Simulation summary

Experimentally, CaO (Fm-3m) has a band gap of 6.9 eV (rocksalt). We ran HSE06@PBE on rock-salt CaO (space group Fm-3m) and found that its theoretical VBM–CBM gap is 5.61 eV.
We ran DFT (PBE) on ordered Hf<sub>0.25</sub>Ti<sub>0.75</sub>C (space group Pm-3m) and found that its average DOS within approximately ±0.4 eV of the Fermi level is 0.165 states/eV per atom and its energy of mixing ΔE<sub>mix</sub> (reference states: TiC and HfC, both in space group Fm-3m) is 53.36 meV/atom.
In experiments on BN (F-43m) at ambient pressure, the volume is 5.91 Å³/atom (diffraction). When cubic boron nitride (at a pressure of 4 GPa) is calculated with DFT (PBEsol), the V/N is 5.8 Å3/atom.
When TaCo2Al (space group P4/mmm) is calculated with DFT-LDA, the V/N is 12.1 Å3/atom.
We ran PET-OMAD-S (machine-learned potential) on cubic scandium mononitride (at a pressure of 1.5 GPa) and found that its isotropic shear modulus μ (Hill approximation) is 167.1 GPa, its Young's modulus E in the Hill approximation is 391.1 GPa, its elastic stiffness coefficient c<sub>11</sub> is 421.7 GPa, its elastic stiffness coefficient c<sub>12</sub> is 85.48 GPa, its elastic stiffness coefficient c<sub>44</sub> is 166.4 GPa and its Poisson's ratio (Hill) is 0.170.
When D022 niobium trialuminide (space group I4/mmm) is calculated with DFT (PBEsol), the average DOS within approximately ±0.2 eV of the Fermi level is 0.133 states/eV per atom, the orientation-averaged ρλ product is 74.04 10⁻¹⁶ Ω m² and the in-plane ρλ product is 78.92 10⁻¹⁶ Ω m².
When B<sub>3</sub>AlP<sub>4</sub> (space group P3m1) is calculated with DFT (PBEsol), the theoretical VBM–CBM gap is 0.00 eV.
We ran DFT (PBEsol) on NiAs-type scandium monotelluride (space group P6<sub>3</sub>/mmc) (-1.2% uniaxial strain parallel to [0001]) and found that its V/N is 24.5 Å3/atom.
When Cu3Au-type HfIr<sub>3</sub> (+1.2% equibiaxial strain in (001)) is calculated with PET-OMAD-S (machine-learned potential), the lowest Γ-point phonon frequency excluding acoustic modes (imaginary reported as negative) is 124.3 cm-1.
We ran DFT (PBEsol) on LaLiSi (space group P6<sub>3</sub>/mmc) and found that its isotropic shear modulus μ (Hill approximation) is 42.61 GPa, its Young's modulus E in the Hill approximation is 102.8 GPa, its elastic stiffness coefficient c<sub>11</sub> is 122.2 GPa, its elastic stiffness coefficient c<sub>12</sub> is 27.79 GPa, its elastic stiffness coefficient c<sub>13</sub> is 36.78 GPa and its elastic stiffness coefficient c<sub>33</sub> is 84.00 GPa.
Experiment gives RuO2 (P42/mnm) a bulk modulus of 270 GPa (rutile, isothermal). We ran DFT (PBEsol) on rutile ruthenium oxide and found that its bulk modulus B is 285 GPa.
As measured, GaP (F-43m) has a smallest direct gap of 2.74 eV (gap at the Γ point). We ran PBE+D3 on 3C-gallium(III) phosphide (remark: doubtful) and found that its theoretical smallest direct gap is 1.732 eV.
Experimentally, LiO (P63/mmc) at ambient pressure has a volume of 8.37 Å³/atom (diffraction). When hexagonal dilithium peroxide (space group P6<sub>3</sub>/mmc) (at a pressure of 1.5 GPa) is calculated with r²SCAN+rVV10, the V/N is 7.7 Å3/atom.
Measurements on LaGa2 (P6/mmm) find a volume of 23.79 Å³/atom (diffraction). When LaGa<sub>2</sub> (space group P6/mmm) is calculated with PET-OMAD-S (machine-learned potential), the V/N is 23.0 Å3/atom.
We ran r2SCAN meta-GGA on ZrPtSi (space group Pnma) and found that its theoretical VBM–CBM gap is 0.00 eV.
When CaGe<sub>2</sub> (calcium digermanide) (space group P-3m1) is calculated with PET-OMAD-S (machine-learned potential), the isotropic shear modulus μ (Hill approximation) is 27.17 GPa, the Young's modulus E in the Hill approximation is 69.37 GPa, the elastic stiffness coefficient c<sub>11</sub> is 101.5 GPa, the elastic stiffness coefficient c<sub>12</sub> is 38.74 GPa, the elastic stiffness coefficient c<sub>13</sub> is 34.74 GPa and the elastic stiffness coefficient c<sub>33</sub> is 61.77 GPa.
We ran PET-OMAD-S (machine-learned potential) on Ti3NbH8 (space group Pm-3m) and found that its enthalpy of formation is -0.54 eV atom⁻¹.
When ScYN2 (space group R3m) (on the lattice of ScInN2) is calculated with DFT (PBEsol), the theoretical VBM–CBM gap is 2.12 eV.
Experimentally, K3Sb (Fm-3m) has a volume of 38.29 Å³/atom (diffraction). When cubic K3Sb (space group Fm-3m) is calculated with DFT (PBEsol), the V/N is 36.7 Å3/atom.
In experiments on AgGaTe2 (I-42d), the volume is 29.51 Å³/atom (diffraction). When chalcopyrite silver gallium ditelluride is calculated with PET-OMAD-S (machine-learned potential), the V/N is 30.0 Å3/atom.
When ordered Ga<sub>0.75</sub>Al<sub>0.25</sub>P (space group P3m1) is calculated with DFT-LDA, the theoretical VBM–CBM gap is 1.30 eV.
We ran DFT-LDA on BaLi<sub>5</sub> (space group P6/mmm) and found that its elastic stiffness coefficient c<sub>33</sub> is 18.20 GPa, its elastic stiffness coefficient c<sub>44</sub> is 3.15 GPa, its Poisson's ratio (Hill) is 0.358, its longitudinal wave velocity of the polycrystalline aggregate is 3.261 km/s, its v<sub>t</sub> (polycrystal) is 1.532 km/s and its θ<sub>D</sub> from elastic constants is 171.8 K.
When CaCN2 (space group R-3m) (at 2 GPa) is calculated with DFT (PBEsol), the bulk modulus B is 84 GPa.
We ran DFT (PBEsol) on Sc<sub>2</sub>BC<sub>2</sub> (space group I4/mmm) and found that its c-axis resistivity–mean free path product is 10.18 10⁻¹⁶ Ω m².